Simulation summary

Task: estimate the DFT-PBE result for Ni$_3$S$_2$ (0001) in #155 (9.3 Å thin film).
Answer: calculated band gap 0.0 eV
Experiment gives bulk Ni3S2 (R32) a band gap of 0 eV (a metal, no gap).

Q: What does HSE06@PBE give for a sheet of Ge2SSe in Pmc21 (2 layers)?
A: The calculated band gap is 1.8 eV.
Experiment gives bulk Ge2SSe (alloy, Pnma) a band gap of 1.38 eV (polarised absorption and photoreflectance).

Task: estimate the DFT (LDA) result for a 2D form of WSSe in #164 (1 layer thick).
Answer: calculated band gap 1.8 eV
Experimentally, WSSe (P3m1) has an optical gap of 1.89 eV (film, 1 layer, 4 K, reflectance contrast and photoluminescence).

Q: What does DFT (LDA) give for the (100) surface of GaAl2As3 in I-4m2 (6.0 Å film)?
A: The calculated band gap is 0.2 eV.

Task: estimate the SCAN result for the (010) surface of ZnAs in Pbca (11.0 Å film).
Answer: calculated band gap 1.0 eV
Experiment gives bulk ZnAs (Pbca) a band gap of 0.9 eV (diffuse reflectance).

Task: estimate the HSE06@PBE result for β-KBiS$_2$.
Answer: calculated band gap 2.1 eV
Experimentally, it has an optical gap of 1.55 eV (at room temperature, by diffuse reflectance, on a powder).

Q: What does revPBE give for α-SnS (010) (8.1 Å thin film)?
A: The calculated band gap is 1.1 eV.
Measurements on bulk SnS (orthorhombic (GeS-type, Pnma)) find a band gap of 1.16 eV (single crystal, 20 K, x-polarised optical absorption).

Task: estimate the AM05 result for MgCdSe2 in P3m1.
Answer: calculated band gap 1.4 eV